As measured, MgGa (I41/a) has a volume of 19.16 Å³/atom (diffraction). At the TPSS level, MgGa (P-6m2) shows a cell volume per atom of 19.6 Å^3/atom. According to DFT-PBEsol, Ga1 Hf1 S1 (P4/nmm, #129) has a compression modulus of 133 GPa. According to MACE-MPA-0 (machine-learned potential), Pb1 Se2 Sn3 Te2 (Cmmm, #65) has a modulus of rigidity (Hill average) of 19.76 GPa, a Young's modulus (Voigt–Reuss–Hill average) of 50.84 GPa, an ω_max(Γ) of the simulation cell of 126.9 cm^-1, a Poisson's ratio (Voigt–Reuss–Hill average) of 0.287, a vL (polycrystal) of 3.182 km/s and a transverse wave speed cT in a polycrystalline solid of 1.740 km/s. According to DFT-PBEsol, Pb1 Si1 Sn2 (P-6m2, #187) ([0001] axis strained by -3%, remaining dimensions unchanged) (remark: doubtful) has a D(E) averaged from about 0.2 eV below to about 0.2 eV above EF of 0.204 states/eV per atom. At the DFT (LDA) level, In1 O8 Sc3 Zn2 (R-3m, #166) (remark: doubtful) shows a directionally averaged hole effective mass (harmonic mean) of 0.935 m_0. According to DFT (r2SCAN), B1 Ga2 In1 P1 Sb3 (Cm, #8) ((010) plane strained biaxially by +1%) has a cell volume per atom of 25.6 Å^3/atom. According to AM05, InGa2Al3Sb6 (P3m1) (-1% biaxial strain in the (11-20) plane) has a ΔE vs. the undeformed cell of 1.969 meV atom⁻¹ and a mean biaxial stress (tension positive) of -1.041 GPa. At the PET-OMAD-S+D3(BJ) (machine-learned potential) level, O2 Zr1 (P42/nmc, #137) ([100]–[001] shear strain: +4.5%) shows a ΔE vs. the undeformed cell of 3.485 meV atom⁻¹ and a shearing stress (τ) of 2.188 GPa.